DFT results

| Compound | Space group | Functional | Remark | Result | expt. |
|---|---|---|---|---|---|
| columbite-(Mn) (manganese niobate) | - | PBE+U | - | lattice parameter along the a axis 14.606 Å; cell length b 5.879 Å; c 5.122 Å | a = 14.424, b = 5.761, c = 5.084 Å (diffraction, on the paper's own axes) |
| SeO2 (selenium dioxide) | #135 | BLYP | - | lattice parameter along the a axis 9.113 Å; c 5.310 Å | a = 8.35 Å (tetragonal) |
| LiNiPO4 | Pnma | PBE0 | without LO-TO splitting | highest Γ-point phonon frequency 1160 cm⁻¹ | - |
| TiCu2Rb2S4 | #132 | BEEF-vdW | - | V/N 24.3 Å^3/atom | volume 22.95 Å³/atom (153 K, diffraction) |